First-principles data

[HSE06] Na2Ba(O2)(SO4) in Cmc2_1, #36: calculated electronic band gap = 4.36 eV
[r2SCAN] PbSbF7 in P21/c: compression modulus = 22 GPa
[HSE06] orthorhombic GdAlO3: largest site-resolved magnetic moment = 6.87 Bohr magnetons, Js = 0.00 T, min(E_non-FM) − EFM = -1 meV per magnetic atom [experimental value: ordered moment 6.1 μB (for Gd, below 0.83 of the Néel temperature, neutron diffraction)]
[r2SCAN] Ca3(BO3)As in P6_3/mmc, #194: density = 3.13 g/cc, E_compound − E_competing phases = -28 meV/atom, cohesive energy of the solid = 5.60 eV/atom
[r2SCAN+rVV10] CaLu2ZrS6 in C2/c, #15: volume = 24.4 Å^3/atom
[r2SCAN] CsSc4S6 in P21/m: density = 3.05 g/cc, cohesive energy of the solid = 5.28 eV/atom, density of states at the Fermi energy = 0.289 per eV per atom
[r2SCAN+rVV10] Li3AlSb2 in Cmce: compression modulus = 35 GPa
[r2SCAN] Ca3CuGa2P3S in R-3m, #166: rigidity modulus = 51 GPa, Young's modulus = 124 GPa
[HSE06] Sr8Zn4Ta3SbO20F4 in P-1: calculated electronic band gap = 4.88 eV
[r2SCAN] Zn8Ti12N9 in P-3, #147, (0001) surface (remark: on (0001), next to Zn): ΔE‡_diss from H2(g) (r²SCAN) = 1.44 eV, r2SCAN transition-state energy for H2 dissociation = 1.44 eV, r2SCAN final-state (FS) energy of H2 split into neighbouring adsorbates = 0.29 eV
[r2SCAN+rVV10] Cs3BiTe3 in P2_13, #198: density = 4.78 g/cc, E_compound − E_competing phases = -22 meV/atom, cohesive energy of the solid = 2.76 eV/atom
[r2SCAN] PbO in P4/ncc: volume = 25.3 Å^3/atom [experimental value: PbO (P4/nmm): volume 19.68 Å³/atom (77 K, diffraction)]